Hf2SiAs3 (space group P-4m2) by DFT-r2SCAN -> total magnetic moment per atom 0.00 Bohr magnetons per atom
orthorhombic BaCaSn intermetallic (space group Pnma), (112) surface plane by DFT-r2SCAN -> surface energy γ 0.65 J/m^2
orthorhombic Th3C2O (space group Immm) by r2SCAN+rVV10 -> atomic volume 18.2 Å³/atom
Mo2As3P (space group Cm) by Meep, on r2SCAN -> WGP extinction ratio at λ = 365 nm 52.7 dB, wire grid polariser transmission at 365 nm 54 %
rhombohedral TaNbC2 (tantalum niobium carbide) (space group R-3m) by Eliashberg theory (on r2SCAN's linear response, with PBEsol's spin-orbit correction) -> γ (r2SCAN, with SOC correction if any) 5.80 mJ/(mol K²), superconducting transition temperature from anisotropic Eliashberg theory in r2SCAN, including any correction for spin-orbit coupling 13.2 K, electron-phonon coupling constant 0.93, isotropic Eliashberg Tc (r2SCAN, SOC-corrected where applicable) 12.8 K, spread of the SC gap Δ(k) over the FS (r2SCAN, incl. any SOC correction) 27 %, clean-limit London penetration depth (r2SCAN, with any spin-orbit correction) 38 nm
Rb5CuO2S (space group P4/mmm), (101) surface by r2SCAN+rVV10 -> surface energy γ 0.32 J/m^2
tetragonal SrPt2Cd4 intermetallic (space group P4_2/mnm) by r2SCAN+rVV10 -> total magnetic moment per atom 0.00 Bohr magnetons per atom
rhombohedral Li2Nb4O11 (lithium niobium oxide) (space group R-3c) by r2SCANh (remark: without LO-TO splitting) -> top zone-centre optical mode 883 cm^-1
orthorhombic Ca3PbSe4 (calcium lead selenide) (space group Pmmm), (102) surface plane by r2SCAN+rVV10 -> surface energy γ 0.50 J/m^2
orthorhombic V5P2N (space group Pbam) by linear response in r2SCAN -> electron-phonon coupling constant 0.47
orthorhombic Sr3MgZn3 intermetallic (space group Imm2), spin-orbit: if heavy by DFT-r2SCAN -> r2SCAN resistivity of a square wire of width 8 nm at 300 K, including any spin-orbit correction 40.2 μΩ cm
AgSc5S8 (space group F-43m) by DFT-r2SCAN -> formation energy per atom -1.95 eV per atom
rhombohedral ordered Mg0.8Zn0.2Se (space group R3m) by perturbation theory (r2SCAN) -> high-frequency dielectric constant ε∞ used in the AMSET calculation 4.6
rhombohedral NaInS2 (sodium indium sulfide) (space group R-3m), (10-14) surface plane by DFT-r2SCAN -> ionisation energy 5.62 eV
monoclinic ScNb2O6 (scandium niobium oxide) (space group P2_1/c) by DFT-r2SCAN -> formation energy per atom -3.13 eV per atom
rhombohedral MgMnO3 (magnesium manganese oxide) (space group R-3), start: r²SCAN by G0W0@r2SCAN -> r2SCAN+G0W0 band gap 3.70 eV, minimum direct quasiparticle gap within a single spin channel (G_0W_0, r²SCAN starting point) 3.82 eV, CBM spin splitting (G0W0, r²SCAN starting point) 0.09 eV, VBM spin splitting from G0W0 with an r2SCAN starting point 0.79 eV
cubic TaFe4Ir intermetallic (space group F-43m) by DFT-r2SCAN -> atomic volume 12.9 Å³/atom
NdTeF (space group P4/nmm) by DFT-r2SCAN -> max. principal κL (300 K, BTE, r2SCAN) 3.04 W m-1 K-1
IrP3O9 (space group P-1) by DFT-HSE06 -> theoretical lowest direct bandgap 4.34 eV, ρ_calc 3.81 g/cm^3, formation energy with respect to competing phases -68 meV atom⁻¹
tetragonal AgIn2Se4 (silver indium selenide) (space group I-4) by r2SCAN+rVV10 -> majority-minus-minority spin polarisation of the current 0.00 %, root mean square Fermi velocity 2.85 10⁵ m/s, ħω_p (minimum over directions) 2.39 eV, electron mean free path–resistivity product λρ_0 24.9 10⁻¹⁶ Ω m², minimum ρλ over the transport axes 23.6 10⁻¹⁶ Ω m², (ρλ)_max (worst axis) 25.7 10⁻¹⁶ Ω m²
rhombohedral SrIn2As2 (strontium indium arsenide) (space group R-3m), temperature: 300 by Boltzmann equation in r2SCAN (remark: without scattering by electrons) -> lattice thermal conductivity (κxx + κyy + κzz)/3 at 300 K in r2SCAN 5.78 W m-1 K-1, lowest directional κL at 300 K (r2SCAN, phonon BTE) 5.21 W m-1 K-1, highest-to-lowest directional ratio of lattice thermal conductivity κl at 300 K obtained by solving the BTE with r2SCAN force constants 1.17
rhombohedral CuGePS (space group R3m) by r2SCAN+rVV10 -> bulk modulus K 90 GPa
monoclinic ordered InTe0.75Se0.25 (space group P2/c) by r2SCAN+rVV10 -> bulk modulus K 52 GPa
NbGe2 (space group P6222) by linear response in r2SCAN -> electron-phonon coupling constant 0.70 [lab value: electron–phonon coupling constant 0.51 (single crystal, by McMillan's formula, inverted McMillan equation)]
Li2ZnSnSe4 (space group Pc) by Boltzmann equation in r2SCAN+rVV10 -> off-diagonal fraction κOD/κL at 300 K (BTE, r2SCAN) 2.10 %, highest-to-lowest directional ratio of lattice thermal conductivity κl at 300 K obtained by solving the BTE with r2SCAN force constants 1.24, lowest directional κL at 300 K (r2SCAN, phonon BTE) 4.29 W m-1 K-1, average frequency-normalised phonon broadening at 300 K from r2SCAN including dispersion interactions 1.3 %, BTE-calculated mean phonon thermal conductivity κph at 300 K using the r²SCAN functional 4.73 W m-1 K-1
L10-ordered MnGa by DFT-r2SCAN -> majority-minus-minority spin polarisation of the current 0.00 %, ħω_p (minimum over directions) 3.12 eV, intraband plasma frequency maximised over crystal directions 4.57 eV, electron mean free path–resistivity product λρ_0 19.1 10⁻¹⁶ Ω m², minimum ρλ over the transport axes 12.3 10⁻¹⁶ Ω m², (ρλ)_max (worst axis) 26.3 10⁻¹⁶ Ω m²
rhombohedral LiVF3 (lithium vanadium fluoride) (space group R3c), (11-20) surface plane by r2SCAN+U -> ionisation energy 4.14 eV
hexagonal Cd(OH)Cl (space group P6_3mc) by r2SCAN+D4 -> total magnetic moment per atom 0.00 Bohr magnetons per atom
rhombohedral BiCu3Se4 (bismuth copper selenide) (space group R3m) by DFT-HSE06 -> ρ_calc 6.59 g/cm^3, formation energy with respect to competing phases 49 meV atom⁻¹
cubic VCo7 intermetallic (space group Fm-3m) by DFT-r2SCAN -> ρ_calc 8.73 g/cm^3, formation energy with respect to competing phases 61 meV atom⁻¹, atomization energy per atom 4.70 eV per atom, density of states at the Fermi energy 0.74 per eV per atom
orthorhombic ZrRhCu intermetallic (space group Cmcm), (021) surface plane by DFT-PBEsol -> work function φ 3.57 eV
CaIr2Ge2 (space group I4/mmm) by the Boltzmann equation for a metal (r2SCAN, scaled by Ziman's formula, with PBEsol's spin-orbit correction) -> r2SCAN Ziman electron-phonon resistivity at 77 K, SOC-corrected where applicable 2.82 μΩ cm